First-principles data

According to r²SCAN, BaMg5Bi4 (space group P-3m1) has an incompressibility of 38 GPa.

According to r²SCAN, Y3Cu4Si4 (space group Immm) has an incompressibility of 114 GPa.

According to r²SCAN, MgTi4N5 (space group Immm) has an incompressibility of 269 GPa.

At the r²SCAN level, CuNbTe2 (space group P2_1/m) shows an incompressibility of 70 GPa.

According to r2SCAN+rVV10, alpha-YSF (space group P4/nmm) has an incompressibility of 117 GPa.

According to r²SCAN, AgIn(SeO4)2 (space group C2/m) has an incompressibility of 40 GPa.

According to r2SCAN+rVV10, LiSr2ReN4 (space group P2_1/m) has an incompressibility of 87 GPa.

According to r²SCAN, hexagonal pentatitanium trisilicide has an incompressibility of 148 GPa. In experiments on it, the bulk modulus is 140 GPa (single crystal, Hill average of elastic constants measured by resonance).